Simulation summary

According to HSEsol, MnBi2O6 in P-31m (remark: not the ground state) has a computed band gap of 0.00 eV.

According to MACE-MPA-0 (machine-learned potential), Sc3Ni in Cmcm has a formation energy of -0.26 eV/atom.

According to PBEsol, InSn3Ni4 in Cm has a density of states within about 0.2 eV of the Fermi level of 0.492 states/eV per atom.

At the r²SCAN+SOC level, Pb7Nb10 in P-31m ((0001) in-plane biaxial strain of -1.6%) shows a computed band gap of 0.00 eV.

At the vdW-DF-cx level, GaB3N3As in P3m1 shows a density of states within about 0.2 eV of the Fermi level of 0.092 states/eV per atom.

According to MS-PBEl, Ru3PuB2 in P6/mmm has a computed band gap of 0.00 eV.

At the PBEsol level, AgAu6Nb in C2/m (ε_[001] = -1.2%, uniaxial) shows a volume of 17.1 Å³/atom.

According to HSE06, NbTiAs in P4/nmm (using the TiNbSb cell parameters) has a computed band gap of 0.00 eV.

At the PBEsol level, UNa2F8 in I4/mmm ((001) in-plane biaxial strain of +1.2%) shows a hole mass (harmonic mean over directions) of 4.355 m_e, an energy relative to the unstrained cell of 0.414 meV/atom and a mean in-plane stress, positive in tension of 0.382 GPa.

According to r²SCAN+rVV10, Ge2Bi2S5 in P-3m1 has a lattice constant a of 3.924 Å, a lattice constant c of 15.64 Å, a density of 5.762 g/cm³, a mean distance to the nearest neighbour of 2.712 Å, a shortest distance from Ge to its first shell of neighbours of 2.713 Å and a longest distance from Ge to its first shell of neighbours of 2.727 Å.

According to TPSS, VNb2N3 in Cm has a density of states within about 0.4 eV of the Fermi level of 0.283 states/eV per atom.

According to PET-OMat-S (machine-learned potential), Sn3TiS6Se2 in C2 ((100) in-plane biaxial strain of +1.6%) has a volume of 24.7 Å³/atom.

According to r2SCAN, ordered Li4Sn0.5Ge0.5O4 in Amm2 (strained +1.5% in shear between [010] and [001]) has a mean distance to the nearest neighbour of 1.880 Å, a shortest distance from Ge to its first shell of neighbours of 1.771 Å and a longest distance from Ge to its first shell of neighbours of 1.783 Å.

According to TPSS, ordered HfGe0.5Si0.5O4 in P2/m has a computed smallest direct gap of 1.930 eV.

At the PBEsol level, Al2Ga2NSb3 in C2 shows a volume of 22.9 Å³/atom.

At the HSE06 level, AlB4NP4 in R3m shows a volume of 11.8 Å³/atom.

According to r²SCAN+rVV10, HfSn3SSe7 in Cm (ε_[010] = +1%, uniaxial) has a longest distance from Sn to its first shell of neighbours of 2.756 Å and a mean transverse strain of -0.286 %.

At the MACE-MPA-0 (machine-learned potential) level, PtFeTaTi in F-43m (using the TiTaFeCo cell parameters) shows an elastic constant C11 of 264.4 GPa, an elastic constant C12 of 336.5 GPa and an elastic constant C44 of 71.30 GPa.

At the PBEsol level, Al4SnFe7 in P-3m1 shows a density of states within about 0.4 eV of the Fermi level of 0.808 states/eV per atom, a spin polarisation near the Fermi level of -15.29 %, a shear modulus (Hill average) of 71.88 GPa, a Young's modulus (Hill average) of 184.9 GPa, an elastic constant C11 of 294.3 GPa and an elastic constant C12 of 92.43 GPa.

According to BLYP, PtNb in P2/m (using the NbRh cell parameters) has a computed band gap of 0.00 eV. In the lab, unstrained PtNb (phase not stated) shows a band gap of 0 eV (a metal, no gap).

According to PBEsol, SnGaMn6 in P4/mmm (remark: not the ground state; doubtful) has a computed band gap of 0.00 eV.

According to HSE06+D3(BJ), C5H7N11O6 in P-1 has a volume of 10.2 Å³/atom. Experiment gives it a volume of 9.97 Å³/atom (150 K, diffraction).

At the PBEsol level, ordered Pd4Te0.5Se0.5 in C2 ((001) in-plane biaxial strain of +2%) shows a computed band gap of 0.00 eV.

According to PBEsol, Zn7S5SeTe in R3m (ε_[0001] = +1.5%, uniaxial) (remark: doubtful: the gap is so narrow that the bands may be crossed or inverted) has a computed band gap of 0.04 eV.

According to MACE-MPA-0 (machine-learned potential), Al2La6O in Fm-3m (remark: without LO-TO splitting) has a highest zone-center phonon of 241 cm-1.

According to SevenNet-l3i5 (machine-learned potential), Hf3NbFe4 in P4/mmm (remark: without LO-TO splitting) has a highest zone-center phonon of 256 cm-1.

At the PET-OMAD-S+D3(BJ) (machine-learned potential) level, ordered LiIn0.5Ga0.5SeTe in P1 shows a transverse speed of sound in a polycrystal of 1.589 km/s and an elastic Debye temperature of 179.4 K.

At the r²SCAN+D3(BJ) level, Ga3TeSe2 in C2/m shows a formation energy of -0.57 eV/atom.

At the HSEsol level, rock-salt rubidium fluoride in Fm-3m (uniaxial ε_[110] = +2%, ε_⊥ = 0) shows a computed smallest direct gap of 7.642 eV. In experiments on unstrained RbF (Fm-3m), the band gap is 10.3 eV.

According to PET-MAD-S 1.6 (machine-learned potential), L12 PdCu3 in Pm-3m has a bulk modulus of 137 GPa.

At the rev-vdW-DF2 level, GeS (germanium monosulfide) in Amm2 shows a density of states within about 0.2 eV of the Fermi level of 0.066 states/eV per atom.

According to EAM (force field), PtNi3Co4 in P2/m has a lowest optical phonon at the zone centre (negative if imaginary) of 69.96 cm⁻¹.